DFT results

| compound | symmetry | case | functional | remark | result | expt. |
|---|---|---|---|---|---|---|
| CsLaTe2 | R-3m, rhombohedral | - | DFT-PBEsol | - | Debye temperature derived from elastic moduli 158.2 K | - |
| MoSeTe | - | sheet, +2.4% uniaxial strain in its plane, at right angles to a shortest lattice vector, other dimensions held | HSE06@PBE | - | calculated E_g (direct) 1.486 eV | - |
| PbSiGe2 | P-4m2, tetragonal | - | SCAN | doubtful: it includes the strain energy of another functional's geometry | formation energy from the elements 0.2 eV per atom | - |
| L12 AuTi3 | - | - | DFT (r2SCAN) | - | D(E) averaged from about 0.2 eV below to about 0.2 eV above E_F 1.471 states/eV per atom | - |
| BAlPSb | R3m, rhombohedral | under 4 GPa | PBE+D3(BJ) | - | volume per atom 17 Å³ per atom | - |
| ordered KGeP0.5Sb0.5 | P3m1, trigonal | - | DFT-PBE | doubtful | shear modulus (VRH average) 8.86 GPa; polycrystalline Young's modulus (Hill) 24.10 GPa; stiffness matrix element C11 42.56 GPa; stiffness matrix element C12 32.53 GPa; stiffness matrix element C13 16.48 GPa; stiffness matrix element C33 44.02 GPa | - |
| ordered Hf0.5Ti0.5O2 | Pmn2_1, orthorhombic | under 20 GPa | DFT-PBE | - | volume per atom 11 Å³ per atom | - |
| In2GaSb3Te9 | - | 2D sheet | DFT-PBEsol | doubtful | ionization potential (IP) 4.8 eV | - |
| YScGa2O6 | R3, rhombohedral | - | MACE-MPA-0 (machine-learned potential) | - | formation energy from the elements -2.8 eV per atom | - |
| In2Al8P5Sb5 | Cm | - | DFT (r2SCAN) | - | m_h* (harmonic average over directions) 0.328 m₀ | - |
| ordered CdS0.5Se0.5 | R3m, rhombohedral | (0001)-plane biaxial strain: +1% | PBE+D3(BJ) | - | volume per atom 27 Å³ per atom | - |
| TaW2MoS8 | P-6m2 | -1% biaxial strain in the (0001) plane | GFN1-xTB (tight binding) | - | D(E) averaged from about 0.4 eV below to about 0.4 eV above E_F 0.241 states/eV per atom; elastic strain energy 2.285 meV per atom; mean in-plane normal stress in the tension-positive convention -2.222 GPa | - |
| RbYCdN2 | Pm | - | DFT-PBEsol | - | calculated density 4.384 g/cm^3; nearest-neighbor distance averaged over all atoms 2.341 Å | - |
| B2 NiAl | Pm-3m | +1.6% biaxial strain in the (110) plane | EAM (force field) | - | volume per atom 12 Å³ per atom | unstrained NiAl (Pm-3m): volume 11.96 Å³/atom (diffraction) |
| FeBiP | P2_1/c, monoclinic | - | DFT-PBE | - | cell parameter a 6.231 Å; lattice constant b 6.092 Å; length of lattice vector c 6.248 Å; lattice parameter β (conventional cell) 112.8 ° | - |
| SrHfTa2O8 | Cm, monoclinic | (001)-plane biaxial strain: +0.75% | DFT-PBEsol | doubtful | m_h* (harmonic average over directions) 2.977 m₀ | - |